{"compound": "Mo2WNb3", "space_group": "No. 65", "system": "Vac_{Nb}^0 center (next to 4 Nb and 4 W), 24 atoms per supercell", "method": "r2SCAN+SOC", "electronic DOS in a window of about ±0.4 eV centered on the Fermi energy [states/eV per atom]": 0.755}
{"compound": "Co3TbB2", "space_group": "No. 191", "method": "DFT (PBEsol)", "electronic DOS in a window of about ±0.4 eV centered on the Fermi energy [states/eV per atom]": 1.329, "electron spin polarization in an energy window around EF [%]": -63.86, "maximum local spin moment [μB]": 6.001, "experiment": "ordered moment = 5.4 μB (for Tb, neutron scattering)"}
{"compound": "Ga2Zr2Ti", "space_group": "No. 127", "method": "BLYP", "electronic DOS in a window of about ±0.4 eV centered on the Fermi energy [states/eV per atom]": 1.048, "electron spin polarization in an energy window around EF [%]": 1.01, "maximum local spin moment [μB]": 0.711}
{"compound": "PdPtF5", "space_group": "No. 15", "system": "Ag_{Pt} center, sublattice concentration 1/4", "method": "DFT (PBEsol)", "electronic DOS in a window of about ±0.4 eV centered on the Fermi energy [states/eV per atom]": 0.361}